crystal & symmetry & case & functional & remark & result & measured \\
\hline
tetragonal BaMgAl$_{3}$ & I$\bar{4}$m2 & - & AM05 & - & N(E) within ~0.2 eV of E$_{F}$ 0.356 states/eV per atom & - \\
tetragonal Ti$_{4}$PtCu & P4/mmm & - & r2SCAN+SOC & - & volume per atom 16 Å³ per atom & - \\
tetragonal MoAu$_{2}$Cu & P4mm & - & WC & - & N(E) within ~0.2 eV of E$_{F}$ 0.555 states/eV per atom & - \\
monoclinic NbTe$_{2}$Cl$_{2}$ & C2/m & - & optB88-vdW & without LO-TO splitting & ω$_{max}$(Γ) 269 1/cm & - \\
monoclinic MgHgZnS$_{3}$ & Cm & - & DFT (r2SCAN) & - & lowest zone-center optical phonon frequency (negative if imaginary) 41.59 1/cm & - \\
monoclinic Rb$_{2}$LiAgThO$_{4}$ & Cm & - & HSE12 & doubtful & hole effective mass (harmonic mean over directions) 3.070 mₑ & - \\
trigonal Au$_{2}$CrO$_{2}$ & P$\bar{3}$m1 & (0001) plane strained biaxially by -1% & HISS & - & spin polarisation of the electronic states near the Fermi level 62.71 %; highest spin moment of any atom 2.598 Bohr magnetons; ΔE vs. the undeformed cell 2.534 meV atom⁻¹; average of the two in-plane principal stresses (tension taken as positive) -3.171 GPa & - \\
tetragonal ordered AlAs$_{0.5}$Sb$_{0.5}$ & P$\bar{4}$m2 & (001) plane strained biaxially by +1.2% & rSCAN & - & ΔE vs. the undeformed cell 2.293 meV atom⁻¹; average of the two in-plane principal stresses (tension taken as positive) 1.180 GPa & - \\
monoclinic Pb$_{2}$HgSn$_{3}$Se$_{6}$ & C2/m & uniaxial strain ∥ [010]: -2% & DFT (r2SCAN) & without LO-TO splitting & ω$_{max}$(Γ) 180 1/cm & - \\
CaCuZn & Imma & - & PET-OMAD-S (machine-learned potential) & - & bulk modulus B$_{0}$ 58 GPa & - \\
monoclinic Cu$_{2}$ZnSnSeTe$_{3}$ & Cm & (001) plane strained biaxially by +1% & DFT-PBEsol & without LO-TO splitting & ω$_{max}$(Γ) 200 1/cm & - \\
MnTe & Cmc21 & +2.4% biaxial strain in the (100) plane & DD-RSH-CAM & - & highest spin moment of any atom 4.651 Bohr magnetons & unstrained MnTe (NiAs type, P63/mmc): ordered moment = 5 μB (for Mn) \\
tetragonal Ti$_{2}$VBi & P4/mmm & - & OFR2 & - & volume per atom 17 Å³ per atom & - \\
tetragonal TiNb$_{3}$W$_{2}$Al$_{2}$ & I4mm & - & SCAN & - & N(E) within ~0.4 eV of E$_{F}$ 0.596 states/eV per atom & - \\
orthorhombic HfPb$_{2}$GeO$_{8}$ & Cmm2 & - & optPBE-vdW & - & calculated band gap 0.0 eV & - \\
trigonal Rh$_{3}$Ag$_{2}$Sb & P$\bar{3}$m1 & +2.4% (0001) biaxial strain, out-of-plane dimension fixed & DFT-PBEsol & - & N(E) within ~0.2 eV of E$_{F}$ 0.943 states/eV per atom; ΔE vs. the undeformed cell 23.01 meV atom⁻¹; average of the two in-plane principal stresses (tension taken as positive) 9.239 GPa & - \\
MoAs2 & C2/m & +4.5% uniaxial strain along [001] & r2SCAN+D3(BJ) & - & volume per atom 17 Å³ per atom & unstrained MoAs2 (C2): volume = 16.77 Å³/atom (diffraction) \\
ScCuS2 & P-421m & - & hybrid DFT (HSE06) & - & volume per atom 18 Å³ per atom & ScCuS2 (P3m1): volume = 18.40 Å³/atom (diffraction) \\
trigonal V$_{2}$CuCS$_{2}$ & P3m1 & - & HSE12s & - & N(E) within ~0.2 eV of E$_{F}$ 0.275 states/eV per atom & - \\
Cs3Rb5S4 & Pm & - & DFT (r2SCAN) & - & lowest zone-center optical phonon frequency (negative if imaginary) 27.35 1/cm & - \\
Ti5MoCN5 & P3m1 & - & SevenNet-0 (machine-learned potential) & - & elastic constant C$_{44}$ 145.0 GPa; ν$_{VRH}$ 0.323; longitudinal sound velocity v$_{l}$ (polycrystalline) 8.518 km/s; polycrystalline shear wave velocity 4.356 km/s; elastic Debye temperature θ$_{D}$ 679.0 K & - \\
orthorhombic V$_{2}$Cu & Fmmm & - & PET-MAD-S 1.6 (machine-learned potential) & - & formation energy 0.0 eV per atom & - \\
monoclinic Mn$_{6}$Se$_{4}$TeS & Cm & - & DFT (r2SCAN) & - & formation energy -0.8 eV per atom & - \\
CaBi2S4 & Cmcm & - & r2SCAN+D4 & - & volume per atom 25 Å³ per atom & - \\
rhombohedral GeCdZn$_{5}$Se$_{7}$ & R3m & - & DFT (r2SCAN) & - & hole effective mass (harmonic mean over directions) 0.471 mₑ & - \\
MgZrRhZn & F-43m & - & DFT-PBEsol & - & elastic Debye temperature θ$_{D}$ 321.2 K & - \\
ScNaSe2 & R3m & - & DFT (r2SCAN) & without LO-TO splitting & ω$_{max}$(Γ) 295 1/cm & - \\
tetragonal CaZn$_{4}$O$_{5}$ & I4/mmm & - & rigid-ion Morse (force field) & - & bulk modulus B$_{0}$ 152 GPa & - \\
tetragonal CoNi$_{5}$ & P4/mmm & uniaxial strain ∥ [110]: +1.6% & MEAM (force field) & - & ΔE vs. the undeformed cell 1.417 meV atom⁻¹; axial stress under uniaxial loading (tensile positive) 2.621 GPa & - \\
HfAg2In & Fm-3m & - & PET-OMAD-S (machine-learned potential) & without LO-TO splitting & ω$_{max}$(Γ) 141 1/cm & - \\
cubic Pt$_{3}$Al & Fm$\bar{3}$m & - & rev-vdW-DF2 & without LO-TO splitting & ω$_{max}$(Γ) 203 1/cm & - \\
cubic MgScAgNi & F$\bar{4}$3m & at the lattice parameters of MgScPdNi & PET-OMat-S (machine-learned potential) & - & lowest zone-center optical phonon frequency (negative if imaginary) 104.0 1/cm & - \\